First-principles data

Compound & Space group & System & observed & Method & Result \\
\hline
ordered Mg0.5Cd0.5Te & R3m & (0001) biaxial strain, ε = +1.5% & - & DFT-PBEsol & electron effective mass 0.10 m0 \\
BiMg3H3 & Pm-3m & - & - & DFT-PBEsol & volume per atom 21.1 Å^3/atom \\
Hf2BaSrO6 & Fm-3m & - & - & SevenNet-l3i5 (machine-learned potential) & incompressibility 161 GPa \\
orthorhombic indium(II) sulfide & - & at 3 GPa & - & DFT-PBEsol & maximum first-shell bond length around indium 2.732 Å; dilatation ΔV/V -7.997 % \\
GaBS2 & P-6m2 & - & - & GLLB-SC & electron effective mass 0.56 m0 \\
Sn2Cu3Ag3 & R3m & - & - & PET-OMat-S (machine-learned potential) & lowest optical-branch frequency at the BZ center (negative for an imaginary mode) 34.44 cm^-1 \\
MoTa2 & P-3m1 & on the lattice of NbTa2 & - & DFT-PBEsol & avg. NN distance rNN 2.815 Å; ⟨d⟩ from the Mo site to its 8 NNs 2.821 Å \\
Ge2SSe3 & C2 & +2% biaxial strain in the (100) plane & - & GW (G0W0@PBE) & calculated lowest direct band-gap energy E_dir 2.809 eV \\
Na2AgN & P4/mmm & - & - & DFT-PBEsol & ρ_calc 2.990 g cm⁻³; avg. NN distance rNN 2.210 Å; unit-cell edge length a 4.809 Å; cell parameter along the c axis 4.031 Å; ⟨d⟩ from the Na site to its 2 NNs 2.405 Å \\
Ga5AlP6 & P3m1 & +0.5% uniaxial strain along [1-100] & - & HSE06@PBE & calculated bandgap energy 2.09 eV \\
HgCdSTe & P-4m2 & - & - & DFT-r2SCAN & incompressibility 48 GPa \\
B2NP & Amm2 & - & - & DFT-r2SCAN & electron effective mass 0.47 m0 \\
nitratine (nitrate of soda) & - & - & volume = 12.28 Å³/atom (diffraction) & PBE+D3 & volume per atom 12.6 Å^3/atom \\
ScInO3 & P6_3/mmc & at the lattice parameters of InGaO3 & - & DFT-PBE & lowest optical-branch frequency at the BZ center (negative for an imaginary mode) 68.30 cm^-1; direction-averaged optical dielectric constant 4.495; directionally averaged long-wavelength refractive index 2.120; ne − no -0.014 \\
Mo3Se4 & - & two-dimensional structure & - & PW91 & density of states within about 0.2 eV of the Fermi energy 0.575 states/eV per atom \\
AgRu2Rh & P3m1 & at the lattice parameters of RhCo2Ag & - & AM05 & density of states within about 0.2 eV of the Fermi energy 0.964 states/eV per atom; mean Fermi velocity ⟨vF⟩ 3.987 10⁵ m/s \\